Calculations on C₆H₆N₂O₄S in Cc, #9 with PBEsol+D3(BJ) yield a calculated band gap of 2.81 eV.
Calculations on CrFe₂Te₄ in C2/m, #12 with DFT-PBEsol yield a density of 8.169 g/cm³, a mean distance to the nearest neighbour of 2.557 Å, a lattice constant a of 12.46 Å, a lattice constant b of 3.876 Å, a lattice constant c of 6.690 Å and a β of the conventional cell of 122.0 °.
With r2SCAN-L, we obtain for WCu₃ in Fm3̄m, #225 ((001) plane strained biaxially by -2.4%) (remark: doubtful: the average over energy may be far from the value at the Fermi level itself, and can even change the other way) a density of states within about 0.2 eV of the Fermi level of 0.590 states/eV per atom.
With hybrid DFT (HSE06), we obtain for antifluorite Rb₂O (under 1 GPa pressure) a calculated band gap of 2.77 eV.
Calculations on Bi₃PTe₆ in R3m, #160 with hybrid DFT (HSE06) yield a calculated smallest direct gap of 0.491 eV.
With DFT-PBEsol, we obtain for ScAl₆BAs₈ in P3m1, #156 a volume of 22.3 Å³ per atom.
With mBEEF, we obtain for Sc₂AuIn in P4/mmm, #123 a density of states within about 0.2 eV of the Fermi level of 0.578 states/eV per atom and a mean Fermi velocity of 4.531 10⁵ m/s.
With PET-OMAD-S (machine-learned potential), we obtain for CaIn₂SiO₆ in Cc, #9 a volume of 13.0 Å³ per atom.
With sX-LDA, we obtain for Cu2ScInS4 in P2221 a calculated smallest direct gap of 2.191 eV.
With hybrid DFT (HSE06), we obtain for MoN in P6₃/mmc, #194 ((112̄0) biaxial strain, ε∥ = -1.5%, ε⊥ = 0) a calculated band gap of 0.00 eV. In the lab, unstrained MoN (P63mc) shows a band gap of 0 eV (a metal, no gap).
With SevenNet-0 (machine-learned potential), we obtain for InAu₂Al₂P₅ in C222₁, #20 an energy of formation of -0.23 eV per atom.
Calculations on Ir₃Al in I4/mcm, #140 with DFT-PBEsol yield an energy of formation of -0.34 eV per atom.
Calculations on ThZrTiO₆ in Cm, #8 (-1.6% axial strain in the [100] direction) with hybrid DFT (HSE06) yield a lattice constant a of 10.09 Å, a lattice constant b of 3.901 Å, a lattice constant c of 7.127 Å, a density of 6.314 g/cm³, a mean distance to the nearest neighbour of 1.987 Å and a shortest distance from Th to its first shell of neighbours of 2.302 Å.
With HSE06+D3, we obtain for C₆H₁₄N₄O₆ in P2₁/c, #14 ((100) plane strained biaxially by +4.5%) a longest distance from C to its first shell of neighbours of 1.340 Å and a strain normal to the (100) plane of -5.280 %.
Calculations on Rb2FeF5 in P4/mmm with DFT-PBEsol yield an energy of formation of -2.52 eV per atom.
With DFT (r2SCAN), we obtain for rammelsbergite (NiAs₂) in Pnnm, #58 ((001) plane strained biaxially by +2.25%) a longest distance from Ni to its first shell of neighbours of 2.397 Å and a strain normal to the (001) plane of -2.129 %.
Calculations on CSe2 in R-3c (at 1 GPa) with PET-OMat-S+D3(BJ) (machine-learned potential) yield a volume of 26.0 Å³ per atom.
With PBEsol+DMFT, we obtain for Pd₄In in Imma, #74 a largest lasting moment of a d shell in the paramagnet of 0.046 μB, a largest instantaneous moment of a d shell of 0.701 μB and a mass enhancement of the quasiparticles of 1.081.
With PET-MAD-S 1.6+D3(BJ) (machine-learned potential), we obtain for CaMgP₂Te₃Se₃ in P1, #1 an energy of formation of -0.71 eV per atom.
Calculations on NiAgAl₂ in Fm3̄m, #225 with SCAN yield a density of states within about 0.2 eV of the Fermi level of 0.217 states/eV per atom and a mean Fermi velocity of 11.33 10⁵ m/s.
With DFT (r2SCAN), we obtain for Fe₄Co₂PdNi in P4mm, #99 (under 2 GPa pressure) a density of states within about 0.2 eV of the Fermi level of 0.613 states/eV per atom, a spin polarisation near the Fermi level of -60.22 % and a largest spin moment on one atom of 3.102 μB.
Calculations on KS3 in C2 with DFT (LDA) yield a mean electron mass of 1.39 electron masses.
With DFT-PBEsol, we obtain for BaSe₂Mo₂O₁₁ in Cmc2₁, #36 ((010) plane strained biaxially by +2.25%) a lattice constant a of 16.26 Å, a lattice constant b of 7.695 Å, a lattice constant c of 7.972 Å, a density of 4.417 g/cm³, a mean distance to the nearest neighbour of 1.803 Å and a shortest distance from Mo to its first shell of neighbours of 1.721 Å. In experiments on BaSe2Mo2O11 (Cmc21), a = 15.883, b = 7.887, c = 7.78 Å (single crystal, single-crystal diffraction, on the paper's own axes).
Calculations on Sr₂Cu₂O₅ in Pbam, #55 (-1.2% axial strain in the [100] direction) with DFT (r2SCAN) yield a lattice constant a of 5.412 Å, a lattice constant b of 10.92 Å, a lattice constant c of 3.715 Å, a density of 5.782 g/cm³, a mean distance to the nearest neighbour of 2.022 Å and a shortest distance from Cu to its first shell of neighbours of 1.834 Å. Experiment gives Sr2Cu2O5 (Pbam) a = 5.424, b = 10.837, c = 3.731 Å (powder X-ray diffraction, on the paper's own axes).